DFT results

CuIrGeS4 (Imma, No. 74), neutral Ir(Ge) center, pure-element reservoirs, 28-atom supercell / MACE-MPA-0 (machine-learned potential) / defect formation energy -0.25 eV
Zr2Mo3Si4 (P21/c, No. 14), neutral v(Mo) center (14-fold site), pure-element reservoirs, 36-atom supercell / PET-MAD-S 1.6 (machine-learned potential) / defect formation energy 2.33 eV
LiCrGe2O6 (C2/c, No. 15), (010) surface, 8.5 Å slab / r²SCAN+rVV10 / electron affinity 4.03 eV
Sr2Zn6Ga3 (P-62m, No. 189), (10-10) surface, 13.3 Å slab / DFT-HSE06 / theoretical band gap 0.00 eV
D022 MoNi3 (I4/mmm) / HISS / theoretical band gap 0.00 eV
HfTaS3Se (Pm), sheet, 3 layers / r²SCAN+D3(BJ) (remark: doubtful) / work function 5.21 eV
PtNi2Ga (I-4m2), neutral Ni vacancy (site 1 of 2), 32-atom cell, from the pure elements / DFT-PBEsol / defect formation energy 1.03 eV
ScAgSe2 (P212121, No. 19), (001) surface, 6.5 Å slab / PET-OMat-S+D3(BJ) (machine-learned potential) / surface energy 0.63 J/m2
Nb3Se4 (P63/m, No. 176), Lu(Nb) center, 1-in-12 replacement / DFT-HSE06 / density of states within about 0.4 eV of the Fermi level 0.182 states/eV per atom
LaPt2AlSi (P4/nmm, No. 129) / r²SCAN+SOC / density of states within about 0.4 eV of the Fermi level 0.612 states/eV per atom
Pt2NiCu5 (Pmmm), neutral Cu vacancy (site 4 of 4), 32-atom cell / r²SCAN+SOC / density of states within about 0.4 eV of the Fermi level 0.842 states/eV per atom
EuH2 (Pnma, No. 62) / BEEF-vdW / largest spin moment on one atom 6.621 μB
Cr8Ru (I4/mmm, No. 139), (110) surface, 18.1 Å slab / MACE-MPA-0 (machine-learned potential) / surface energy 2.95 J/m2
La2Ni2Ga (C2/c, No. 15), In(Ga) center, 1-in-6 replacement / DFT-r2SCAN / substitution energy 0.27 eV
Li3SbO4 (P2/c) / SevenNet-l3i5 (machine-learned potential) / volume 9.9 Å³/atom; vs measured: volume = 9.49 Å³/atom (293 K, diffraction)
NbAu2Zn3 (P4/mmm, No. 123), (110) surface, 8.1 Å slab / r²SCAN+SOC / work function 4.49 eV
InGa2TeSSe (Cm) / MS2 (remark: doubtful: it includes the strain energy of another functional's geometry) / energy of mixing from InGa2Te2Se and InGa2S2Se in the Cm structure 7.201 meV/atom
CaLaInGa (F-43m, No. 216), (110) surface, 8.0 Å slab / DFT-HSE06 / density of states within about 0.2 eV of the Fermi level 0.471 states/eV per atom
RbScCr2O8 (C2/m, No. 12), F(O) center (site 1 of 3), 1-in-24 replacement / DFT-r2SCAN / substitution energy -0.82 eV
Ti3Fe (Cmcm, No. 63), neutral v(Ti) center (15-fold site), supercell size: 24 atoms / r²SCAN+rVV10 / density of states within about 0.4 eV of the Fermi level 1.134 states/eV per atom
SrZn2F6 (P-31m, No. 162), (11-20) surface, 8.0 Å slab / DFT-HSE06 / theoretical band gap 6.61 eV
Hf4GeC2P (P-6m2, No. 187) / DFT (LDA) / density of states within about 0.4 eV of the Fermi level 0.320 states/eV per atom
Ti3InN (C2/m, No. 12), Pb(In) center, 1-in-6 replacement / PET-MAD-S 1.6 (machine-learned potential) / substitution energy 0.26 eV
Cd5HgSeTe5 (P3m1, No. 156), neutral v(Cd) center (site 4 of 5), supercell size: 36 atoms / DFT-PBEsol (remark: doubtful) / net spin moment of the cell 0.336 μB / largest spin moment on one atom 0.031 μB
Ag3Sn (I4/mmm, No. 139), Cd(Ag) center (site 1 of 2), 1-in-24 replacement / PET-OMAD-S (machine-learned potential) / substitution energy 0.08 eV
Y3AsTe2 (P-3m1, No. 164), neutral v(Te) center, pure-element reservoirs, 54-atom supercell / vdW-DF3-opt1 (remark: doubtful: it includes the strain energy of another functional's geometry) / defect formation energy 3.80 eV
FeCo2B, (010) thin film, approximately 10 Å thick / DFT (LDA) / density of states within about 0.2 eV of the Fermi level 1.117 states/eV per atom / spin polarisation near the Fermi level -54.23 % / largest spin moment on one atom 2.165 μB
HfZrMo (I4mm) / HSEsol / theoretical band gap 0.00 eV
Au5Cu3 (P4/mmm, No. 123), (110) surface, 6.0 Å slab / EAM (force field) / surface energy 1.23 J/m2
Zr2PdSi2 (Immm) / SG4 / density of states within about 0.2 eV of the Fermi level 0.622 states/eV per atom
FrCuAs (C2/m, No. 12), (010) surface, 6.2 Å slab / DFT-r2SCAN / surface energy 0.46 J/m2
V5Se4 (I4/m, No. 87), Ag(V) center (12-fold site), 1-in-15 replacement / DFT-r2SCAN / lattice constant a 9.343 Å / lattice constant c 3.320 Å / mean distance from the doped site to its 12 nearest neighbours 2.745 Å / change in volume per atom 1.043 %